- ordered Sn0.5Ge0.2Si0.3 (#44): DFT (r2SCAN) longest Si bond length in the first coordination shell 2.607 Å
- L12 Pt3In (#221), -0.8% biaxial strain parallel to (111): DFT (LDA) average volume per atom 15.4 Å3/atom; vs measured: unstrained Pt3In (Pm-3m): volume = 15.86 Å³/atom (diffraction)